First-principles data

Ba2BiNbO6 in R-3 by r2SCANh, of the electrons alone, at long wavelengths -> birefringence 0.017, refractive index n 2.275
Mg2HgSe3 in Cc by HSEsol, of the electrons alone, at long wavelengths -> birefringence 0.032, refractive index n 2.333
silver(I) orthoborate (Ag3BO3) in R-3c by r2SCAN, of the electrons alone, at long wavelengths -> birefringence 0.152, refractive index n 2.236
SrCaMnTiO6 in Pma2 by HSE06, on the structure from r2SCAN+U, of the electrons alone, at long wavelengths -> birefringence 0.074, refractive index n 2.445
orthorhombic gadolinium scandium oxide by HSE06, on the structure from r2SCAN, of the electrons alone, at long wavelengths -> birefringence 0.049, refractive index n 2.051 [measured: GdScO3 (Pnma): refractive index 2.17 (film, ellipsometry at 400 nm)]